{"formula": "B19 TiPt", "sg": "Pmma, orthorhombic", "case": "+3% [010] uniaxial strain", "xc": "DFT (r2SCAN)", "cell parameter a [angstrom]": 4.560, "length of lattice vector b [angstrom]": 2.846, "c lattice constant [angstrom]": 4.833, "volumetric mass density [g/cm3]": 12.86, "nearest-neighbor distance averaged over all atoms [angstrom]": 2.739, "smallest first-neighbour distance of platinum [angstrom]": 2.739, "experimental value": "TiPt (Pmma): a = 4.55 Å (powder, X-ray diffraction, on the paper's own axes)"}
{"formula": "AgReO₄", "sg": "I4₁cd, tetragonal", "xc": "hybrid DFT (HSE06)", "remark": "doubtful: it relaxed to a cell whose proportions differ from the given one's by over 8%", "volume [Å^3/atom]": 18.4, "experimental value": "AgReO4 (I41/a): volume 14.18 Å³/atom (297 K, diffraction)"}
{"formula": "Zr₂Pt₂GaBi", "sg": "I4̄2d, tetragonal", "case": "biaxially strained by +2% in the (110) plane", "xc": "hybrid DFT (HSE06)", "CBM effective mass [m_0]": 0.71}
{"formula": "Zr₃Rh₄Ni", "sg": "P4/mmm, tetragonal", "xc": "PET-OMat-S (machine-learned potential)", "remark": "without LO-TO splitting", "maximum zone-center phonon frequency (no LO-TO splitting) [1/cm]": 234}
{"formula": "Nb2MoIr3Co6", "sg": "Pmmm", "case": "-1.2% biaxial strain in the (001) plane", "xc": "PET-OMat-S (machine-learned potential)", "strain energy [meV/atom]": 4.539, "mean in-plane stress σ∥ (positive = tensile) [GPa]": -4.753}
{"formula": "Cs₂ZnSi", "sg": "Cmcm, orthorhombic", "case": "biaxially strained by -3% in the (001) plane", "xc": "hybrid DFT (HSE06)", "cell parameter a [angstrom]": 11.30, "length of lattice vector b [angstrom]": 7.760, "c lattice constant [angstrom]": 6.855, "volumetric mass density [g/cm3]": 3.968, "nearest-neighbor distance averaged over all atoms [angstrom]": 3.052, "smallest first-neighbour distance of cesium [angstrom]": 3.738}
{"formula": "Sr2Fe4GeP3", "sg": "Amm2", "case": "+2.25% shear strain between [100] and [010]", "xc": "v2-sregTM", "density of states within about 0.2 eV of the Fermi energy [states/eV per atom]": 0.558}
{"formula": "ordered SrHf₀.₅Zr₀.₅P₂", "sg": "Imma, orthorhombic", "xc": "MACE-MPA-0 (machine-learned potential)", "bulk modulus B [GPa]": 79}
{"formula": "Cd₄Sn₃S₇", "sg": "Imm2, orthorhombic", "case": "cell parameters taken from Pb₄Sn₃S₇", "xc": "DFT (r2SCAN)", "nearest-neighbor distance averaged over all atoms [angstrom]": 2.735, "mean distance d_avg of the 6 nearest atoms from the Cd site [angstrom]": 2.859}
{"formula": "Mg₄Nb₂O₉", "sg": "P6₃/m, hexagonal", "xc": "DFT (PBEsol)", "remark": "doubtful", "hole eff. mass (directional harmonic avg.) [m_0]": 1.959}
{"formula": "C13H16Ru", "sg": "P212121", "case": "at 2 GPa", "xc": "r2SCAN+D3(BJ)", "CBM effective mass [m_0]": 3.37}
{"formula": "Nb₄P₅", "sg": "I4/m, tetragonal", "xc": "MACE-MPA-0 (machine-learned potential)", "arithmetic mean of the Voigt and Reuss shear moduli [GPa]": 70.90, "Hill Young's modulus EH [GPa]": 176.7, "stiffness matrix element C11 [GPa]": 238.2, "stiffness matrix element C12 [GPa]": 50.99, "stiffness matrix element C13 [GPa]": 35.37, "stiffness matrix element C33 [GPa]": 331.0}
{"formula": "Ba₂IrO₄", "sg": "P4/mmm, tetragonal", "xc": "vdW-DF2", "net magnetic moment μ [μB/atom]": 0.00}
{"formula": "Mn₂B", "sg": "Fddd, orthorhombic", "case": "biaxially strained by +1.5% in the (100) plane", "xc": "DFT (r2SCAN)", "volume [Å^3/atom]": 8.7, "experimental value": "unstrained Mn2B (I4/mcm): volume 9.29 Å³/atom (diffraction)"}
{"formula": "RbSmO2", "sg": "R-3m", "case": "-0.75% uniaxial strain along [0001]", "xc": "DFT (r2SCAN)", "computed energy gap [eV]": 0.00}
{"formula": "Mn₂Co₄AlSi", "sg": "R3̄m, rhombohedral", "xc": "PET-OMat-S (machine-learned potential)", "volume [Å^3/atom]": 11.4}
{"formula": "Co₆PdNi", "sg": "Pmm2, orthorhombic", "xc": "MGGAC", "net magnetic moment μ [μB/atom]": 1.50}
{"formula": "ordered HgTe₀.₅S₀.₅", "sg": "P1, triclinic", "xc": "evGW0@r2SCAN", "computed energy gap [eV]": 1.34}
{"formula": "hexagonal close-packed Ni", "case": "biaxially strained by -2% in the (101̄0) plane", "xc": "MEAM (force field)", "strain energy [meV/atom]": 10.42, "mean in-plane stress σ∥ (positive = tensile) [GPa]": -7.873}
{"formula": "Ti₄Co₃IrP₄", "sg": "P4̄3m, cubic", "case": "cell parameters taken from Ti₄Co₃IrAs₄", "xc": "RS-DDH", "E_onset (α = 10 μm⁻¹) [eV]": 2.164, "power reflection coefficient at 589 nm [%]": 50.57, "index of refraction n for 589 nm light": 5.910, "589 nm extinction coefficient": 0.287, "index of refraction n for 193 nm light": 1.949, "193 nm extinction coefficient": 2.368}
{"formula": "ordered Hf₀.₁₂₅Ti₀.₈₇₅O₂", "sg": "P1, triclinic", "case": "-2% [001] uniaxial strain", "xc": "hybrid DFT (HSE06)", "computed lowest direct bandgap [eV]": 3.901}
{"formula": "InSnO₃", "sg": "P3̄1m, trigonal", "case": "biaxially strained by -2.4% in the (0001) plane", "xc": "r2SCAN+rVV10", "computed energy gap [eV]": 1.67}
{"formula": "Lu₂ZnSi", "sg": "P4/mmm, tetragonal", "xc": "DFT (LDA)", "remark": "doubtful", "density of states within about 0.2 eV of the Fermi energy [states/eV per atom]": 0.469}
{"formula": "InAu3O6", "sg": "P-1", "xc": "DFT (PBEsol)", "remark": "doubtful: it relaxed to a cell whose proportions differ from the given one's by over 8%", "CBM effective mass [m_0]": 1.51}
{"formula": "ordered Mg₀.₄Cd₀.₆S₀.₆Se₀.₄", "sg": "R3m, rhombohedral", "xc": "SOGGA", "remark": "doubtful: it includes the strain energy of another functional's geometry", "formation energy from the elements [eV/atom]": -0.83}
{"formula": "Nb12InAl3", "sg": "Pmmm", "xc": "vdW-DF-C09", "density of states within about 0.4 eV of the Fermi energy [states/eV per atom]": 1.211}
{"formula": "ordered CdSn₀.₅Ge₀.₅Sb₂", "sg": "Ama2, orthorhombic", "xc": "MACE-MPA-0 (machine-learned potential)", "bulk modulus B [GPa]": 40}
{"formula": "SbB3N4", "sg": "Cm", "case": "on the lattice of AlB3N4", "xc": "ωB97X", "computed lowest direct bandgap [eV]": 6.002}
{"formula": "C₁₈H₄Cl₄N₄S₄", "sg": "P1̄, triclinic", "case": "P = 2 GPa", "xc": "r2SCAN+D3(BJ)", "volume [Å^3/atom]": 12.2, "experimental value": "C18H4Cl4N4S4 (P-1) at ambient pressure: volume 13.47 Å³/atom (93 K, diffraction)"}
{"formula": "Sr3NbFe2S9", "sg": "P-3m1", "xc": "PBEsol+DMFT", "largest paramagnetic-state d-shell local moment at long times [Bohr magnetons]": 2.727, "largest instantaneous d-shell moment m_inst [Bohr magnetons]": 2.946}
{"formula": "InAl₃BAs₅", "sg": "Cm, monoclinic", "xc": "SCAN", "remark": "doubtful: it includes the strain energy of another functional's geometry", "formation energy from the elements [eV/atom]": -0.33}
{"formula": "ZrIr₂SiGe", "sg": "I4mm, tetragonal", "case": "uniaxial strain ∥ [001]: -4.5%, transverse dimensions constant", "xc": "SOGGA11", "density of states within about 0.4 eV of the Fermi energy [states/eV per atom]": 0.371, "strain energy [meV/atom]": 38.58, "σ (uniaxial, tension positive) [GPa]": -17.30}